1. In2P3N5 [I-4m2, No. 119], at 2 GPa: DFT (PBEsol) (remark: without LO-TO splitting) top optical phonon 507 cm-1
2. Ru3Zn [I4/mmm]: HSE06 hybrid DFT lowest optical phonon at the zone centre (negative if imaginary) 113.6 cm⁻¹
3. Sc2InSe [R3m, No. 160]: MACE-MPA-0 (machine-learned potential) shear modulus (Hill average) 30.45 GPa, Young's modulus (Hill average) 78.21 GPa, elastic constant C11 90.28 GPa, elastic constant C12 41.14 GPa, elastic constant C13 45.80 GPa, elastic constant C33 98.20 GPa
4. InGaAl2As2Sb2 [P2, No. 3]: DFT-LDA (remark: doubtful: the gap is so narrow that the bands may be inverted) hole mass (harmonic mean over directions) 0.108 m_e
5. Sr2AuAg [P4/mmm, No. 123]: DFT (PBEsol) density of states within about 0.2 eV of the Fermi level 0.695 states/eV per atom, mean Fermi velocity 5.369 10⁵ m/s, shear modulus (Hill average) 19.24 GPa, Young's modulus (Hill average) 49.61 GPa, elastic constant C11 63.46 GPa, elastic constant C12 27.69 GPa
6. BaS3 [P-421m, No. 113], +1.5% isotropic strain within the (001) plane: DFT (PBEsol) volume 24 Å³/atom; vs measured: unstrained BaS3 (P21212): volume 24.16 Å³/atom (diffraction)
7. Y3Ir2Au [P4/mmm]: r2SCAN meta-GGA resistivity times mean free path, ρλ (along c) 15.00 10⁻¹⁶ Ω m²
8. CsRbHOCl [P1, No. 1], +0.75% isotropic strain within the (001) plane: MACE-MPA-0 (machine-learned potential) (remark: without LO-TO splitting) top optical phonon 3693 cm-1
9. AlGa4N4P [Cm, No. 8]: HSE06 hybrid DFT energy of formation -0.6 eV/atom
10. Pt2IBr3 [P1, No. 1], -1% isotropic strain within the (001) plane: HSE06 hybrid DFT calculated band gap 2.3 eV
11. NiAuIn [F-43m]: PET-OMat-S (machine-learned potential) (remark: without LO-TO splitting) top optical phonon 189 cm-1
12. GeSi5 [I-4m2, No. 119], uniaxial [001] strain of -0.8%: DFT (PBEsol) volume 20 Å³/atom